DFT results

bismuth zinc titanate (Bi2ZnTiO6) in #99 | HSE06 | computed band gap E_g 2.59 eV
PbS2O6 in #148 | r2SCAN+rVV10 | computed band gap E_g 4.36 eV
palladium tetrafluoride (PdF4) in #33 | HSE06 | computed band gap E_g 3.04 eV
Sr3MoO6 in #148 | r²SCAN | computed band gap E_g 2.73 eV
SrHf3O4N2 in #1 | HSE06 | computed band gap E_g 4.88 eV
Li2ZnB2O5 in #20 | HSE06 | computed band gap E_g 6.05 eV
BaCuScTeS2 in #63 | HSE06 | computed band gap E_g 0.95 eV
alpha-GaPO4 in P3121 | evGW0 | computed band gap E_g 8.71 eV; vs measured: band gap = 7.1 eV
disodium tungstate (Na2WO4) in #122 | HSE06 | computed band gap E_g 6.14 eV
cesium hexafluorozirconate (Cs2ZrF6) in #164 | PBE0 | computed band gap E_g 10.06 eV
beryllium sulphate (BeSO4) in #216 | HSE06 | computed band gap E_g 7.89 eV
K4ZrO4 in #215 | HSE06 | computed band gap E_g 4.35 eV